Computed values

Calculations on hexagonal Y3Pd2Zn3 in P-62m with r2SCAN meta-GGA yield a volume per atom of 20.9 Å^3/atom. Calculations on SrCo(CO3)2 in P-1 with r2SCAN+U yield a volume per atom of 11.6 Å^3/atom. Calculations on monoclinic In3ThI7 in Cm with r2SCAN+rVV10 yield a volume per atom of 42.5 Å^3/atom. Calculations on Y2PoO2 in I4/mmm with r2SCAN meta-GGA yield a volume per atom of 19.9 Å^3/atom. With r2SCAN+rVV10, we obtain for tetragonal ordered Rb2Se0.8S0.2 in I4/m a volume per atom of 41.5 Å^3/atom. Calculations on NbCu in Cmcm with r2SCAN meta-GGA yield a volume per atom of 14.8 Å^3/atom. With r2SCAN meta-GGA, we obtain for monoclinic K2Cu3PdF12 in C2 a volume per atom of 15.3 Å^3/atom. With r2SCAN meta-GGA, we obtain for orthorhombic TaCo6Ga5 in Cmmm a volume per atom of 12.2 Å^3/atom. With r2SCAN meta-GGA, we obtain for hexagonal Ca3PdAu2Sn3 in P-62m a volume per atom of 23.2 Å^3/atom. With r2SCAN meta-GGA, we obtain for LiLaOSe in P4/nmm a volume per atom of 19.0 Å^3/atom. With r2SCAN+rVV10, we obtain for Na3Pm2AcS6 in C2/m a volume per atom of 24.8 Å^3/atom. With r2SCAN meta-GGA, we obtain for orthorhombic TaNbVMo in Imm2 a volume per atom of 16.3 Å^3/atom. Calculations on Ca2Rh2Bi in C2/c with r2SCAN meta-GGA yield a volume per atom of 22.7 Å^3/atom. With r2SCAN meta-GGA, we obtain for tetragonal Pb2EuAtF5 in P4/nmm a volume per atom of 19.8 Å^3/atom. Calculations on cubic HfFe4Pd in F-43m with r2SCAN meta-GGA yield a volume per atom of 13.7 Å^3/atom. With r2SCAN meta-GGA, we obtain for SrAu9Sn2 in R-3m a volume per atom of 21.3 Å^3/atom. With r2SCAN meta-GGA, we obtain for monoclinic Fe3Ir2 in C2/m a volume per atom of 13.0 Å^3/atom. With r2SCAN meta-GGA, we obtain for rhombohedral ErAu3Al7 in R-3c a volume per atom of 17.7 Å^3/atom. In experiments on it, the volume is 17.59 Å³/atom (diffraction). Calculations on monoclinic In3UBr2Cl6 in C2/m with r2SCAN+U yield a volume per atom of 32.3 Å^3/atom. Calculations on cubic FeZn7 in Fm-3m with r2SCAN meta-GGA yield a volume per atom of 13.6 Å^3/atom. Calculations on tetragonal TlBr2 in I41/a with r2SCAN+rVV10 yield a volume per atom of 35.2 Å^3/atom. Measurements on TlBr2 (Pnna) find a volume of 36.14 Å³/atom (diffraction). Calculations on monoclinic LaAuSn2 in P21/m with r2SCAN meta-GGA yield a volume per atom of 26.7 Å^3/atom. Calculations on triclinic Sr2AgF6 in P-1 with r2SCAN meta-GGA yield a volume per atom of 15.5 Å^3/atom. Calculations on tetragonal Ti2PdSb in P4/mmm with r2SCAN meta-GGA yield a volume per atom of 17.3 Å^3/atom.